{"compound": "MoO3", "space_group": "P63", "method": "r2SCAN+SOC", "volume per atom [Å^3/atom]": 12.2, "expt.": "MoO3 (Pnma): volume = 12.69 Å³/atom (diffraction)"}
{"compound": "Na4Au2PSb", "space_group": "#38", "method": "PET-OMat-S (machine-learned potential)", "Voigt–Reuss–Hill shear modulus [GPa]": 11.35, "Hill-averaged Young's modulus [GPa]": 30.04, "ν_VRH": 0.323, "longitudinal sound velocity vl (polycrystalline) [km s⁻¹]": 2.826, "shear sound speed (polycrystalline) [km s⁻¹]": 1.444, "Debye temperature from elastic constants [K]": 166.2}
{"compound": "CaIrZn", "space_group": "Imma", "method": "DFT (PBEsol)", "remark": "without LO-TO splitting", "highest phonon wavenumber at q = 0 (without LO–TO splitting) [cm⁻¹]": 246}
{"compound": "SrCaMgSe3", "space_group": "C2/c", "method": "DFT (r2SCAN)", "remark": "doubtful: the cell and its end members may not have kept one structure", "alloy formation enthalpy from the Immm parent compounds Ca2MgSe3 and Sr2MgSe3 [meV atom⁻¹]": 8.011}
{"compound": "cubic perovskite BaFeO3", "system": "-1.2% biaxial strain in the (111) plane", "method": "HISS", "density of states within about 0.2 eV of the Fermi energy [states/eV per atom]": 0.084, "spin polarization near EF [%]": 100, "maximum spin magnetic moment on a single atom [Bohr magnetons]": 3.823, "strain energy Es [meV atom⁻¹]": 4.306, "avg. in-plane stress (+ = tension) [GPa]": -4.814}
{"compound": "ordered Ta2.5Nb0.5C2", "space_group": "#83", "system": "at 1.5 GPa", "method": "r2SCAN+SOC", "volume per atom [Å^3/atom]": 12.0}
{"compound": "KNbO2", "space_group": "#160", "method": "DFT-LDA", "calculated smallest valence-to-conduction band gap at the same k-point [eV]": 1.628}
{"compound": "Ni2Al", "space_group": "#36", "method": "EAM (force field)", "lowest zone-center optical phonon frequency (negative if imaginary) [cm⁻¹]": 79.80}
{"compound": "Hf2ZrSe2Te4", "space_group": "#156", "system": "-1.6% uniaxial strain along [11-20]", "method": "DFT (r2SCAN)", "density of states within about 0.2 eV of the Fermi energy [states/eV per atom]": 0.163}
{"compound": "MgBeZn2S4", "space_group": "#160", "method": "DFT (r2SCAN)", "remark": "without LO-TO splitting", "highest phonon wavenumber at q = 0 (without LO–TO splitting) [cm⁻¹]": 602}
{"compound": "Mg5CdTe3Se3", "space_group": "#25", "method": "vdW-DF2", "volume per atom [Å^3/atom]": 26.0}
{"compound": "ordered Cd0.8Zn0.2Te", "space_group": "#160", "method": "TASK", "hole effective mass (harmonic mean over directions) [m0]": 0.285}